DFT results

Task: estimate the SevenNet-0 (machine-learned potential) result for B3 magnesium telluride (at 3 GPa).
Answer: V/N 31.9 Å³/atom
Experimentally, MgTe (P63mc) at ambient pressure has a volume of 32.42 Å³/atom (diffraction).

Q: What does r²SCAN+D3(BJ) give for Se5 Ta3 Te1 (No. 8) (remark: doubtful)?
A: The N(E) within ~0.2 eV of E_F is 0.396 states/eV per atom.

Task: estimate the DFT-LDA result for S1 Te1 Ti1 (No. 156) (+3.6% biaxial strain in the (0001) plane, other dimensions held).
Answer: N(E) within ~0.2 eV of E_F 0.515 states/eV per atom

Task: estimate the r2SCAN meta-GGA result for Ba1 O6 Pt1 Ru1 (No. 163).
Answer: unit-cell parameter a 5.278 angstrom, c-axis length 11.28 angstrom, density 6.461 g/cm3 and nearest-neighbor distance averaged over all atoms 2.023 angstrom